DFT results

## Cs2 Te1 (space group Fm-3m, No. 225)
DFT-PBE results
frequency of the lowest Γ-point optical mode (negative values denote imaginary frequencies): 52.12 1/cm
average high-frequency dielectric constant: 3.521
mean long-wavelength refractive index: 1.876
extraordinary minus ordinary refractive index: 0.000

## Bi1 Li2 Nb1 O6 (space group R-3, No. 148), (11-20) plane strained biaxially by -3%
r2SCAN+rVV10 results
frequency of the lowest Γ-point optical mode (negative values denote imaginary frequencies): 67.03 1/cm

## O4 Si1 Ti1 (space group Cmmm, No. 65), in the SnSiO₄ lattice
hybrid DFT (HSE06) results
theoretical bandgap energy: 2.60 eV

## Ge1 Se1 Sn1 Te1 (space group Pmn2₁, No. 31), -1% [001] uniaxial strain
rev-vdW-DF2 results
total energy per atom referenced to zero strain: 0.226 meV/atom
uniaxial stress (+ tensile, − compressive): -0.228 GPa

## B1 Bi1 O4 (space group I-4, No. 82)
DFT-PBEsol results
average volume per atom: 13.8 Å³ per atom

## γ-TiAl, at p = 3 GPa
DFT-PBE results
unit-cell parameter a: 2.801 Å
unit-cell parameter c: 4.031 Å
mass density: 3.932 g cm⁻³
average distance from each atom to its closest neighbor: 2.801 Å
minimum first-shell coordination distance d_min of Ti: 2.801 Å
first-shell Ti bond distance (max.): 2.825 Å
experiment: TiAl (tetragonal P4/mmm): a = 2.831, c = 4.067 Å (phase in multiphase Ta-doped Ti-Al alloy, XRD Rietveld refinement); TiAl (γ, P4/mmm) at ambient pressure: density 3.83 g/cm³

## Ge1 O4 Si1 (space group Cmmm, No. 65), +2% [100] uniaxial strain
DFT (r2SCAN) results
me*: 0.36 m_e

## Hg6SSe5 (space group P3m1)
PET-OMat-S (machine-learned potential) results
E_form: -0.18 eV per atom

## Pb1 S1 Se1 Sn1 (space group Pmm2, No. 25)
DFT-PBEsol results
remark: doubtful
E_form: -0.50 eV per atom

## Al2AsSb (space group P3m1), -3% biaxial strain in the (0001) plane, other dimensions held
DFT (r2SCAN) results
total energy per atom referenced to zero strain: 24.58 meV/atom
mean in-plane stress (negative in compression): -5.362 GPa

## Hf1 O5 W1 (space group C2, No. 5), under biaxial strain of +3.6% in the (100) plane, other dimensions fixed
DFT-PBEsol results
theoretical bandgap energy: 2.16 eV

## trigonal Te (space group P3₂21, No. 154)
PET-MAD-S 1.6+D3(BJ) (machine-learned potential) results
average volume per atom: 34.9 Å³ per atom
experiment: volume 33.77 Å³/atom (diffraction)

## Al1 Ga1 O3 (space group R-3, No. 148), (10-10) plane strained biaxially by -1.2%
DFT-PBE results
total energy per atom referenced to zero strain: 3.472 meV/atom
mean in-plane stress (negative in compression): -4.837 GPa

## Pt1 S4 Sn1 (space group P-3m1, No. 164)
PBE+D3(BJ) results
average volume per atom: 20.1 Å³ per atom

## B2 RuAl (space group Pm-3m, No. 221), (001) plane strained biaxially by +1%
DFT-PBEsol results
mass density: 7.982 g cm⁻³
average distance from each atom to its closest neighbor: 2.587 Å
minimum first-shell coordination distance d_min of Al: 2.587 Å
first-shell Al bond distance (max.): 2.587 Å
relative change in the (001) interplanar spacing: -0.962 %
experiment: unstrained RuAl (B2, Pm-3m): density 7.95 g/cm³

## TiSSe, sheet, on the lattice of HfSSe
LDA+SOC results
remark: doubtful
EA: 5.68 eV